GaN (space group P63/mmc), at 1.5 GPa | LDA (VWN) | calculated band-gap energy: 1.40 eV [experimental value: GaN (hexagonal, P63mc) at ambient pressure: band gap 3.5 eV (0 K)]
ordered Zr0.5Ti0.5O2 (space group No. 65), +0.8% biaxial strain in the (100) plane | DFT-PBE | calculated band-gap energy: 2.16 eV [experimental value: unstrained Zr0.5Ti0.5O2 (alloy, Pbcn): band gap 3.65 eV (diffuse reflectance at room temperature)]
Zr3C2 (space group R3m) | SCAN | calculated band-gap energy: 0.00 eV
wurtzite ZnSe | PBE0 | calculated band-gap energy: 2.84 eV [experimental value: band gap 2.8 eV (wurtzite)]